ordered CdS0.5Se0.5 (Pm), -1.5% strain applied along the [100] axis by PBEsol -> calculated minimum vertical band gap 0.649 eV
Ga5As3Sb2 (Cm), -3.6% biaxial strain in the (001) plane by PBE0 (remark: doubtful: the step to a band edge, which was taken from another method's bands, may not hold here) -> calculated minimum vertical band gap 1.660 eV; vs experiment: GaAs0.6Sb0.4 (alloy, F-43m): band gap = 0.95 eV (298 K, E0 transition; flash-evaporated films and bulk samples, optical measurement)
KSrCO3F (P-6m2), +2% biaxial strain in the (0001) plane, other dimensions held by WC -> calculated minimum vertical band gap 4.096 eV; vs experiment: unstrained KSrCO3F (P-6m2): optical gap = 6.36 eV (single crystal, UV transmission cut-off wavelength)
SnF2Br2 (Cmmm), (010)-plane biaxial strain: +1.2% by LDA -> calculated minimum vertical band gap 1.120 eV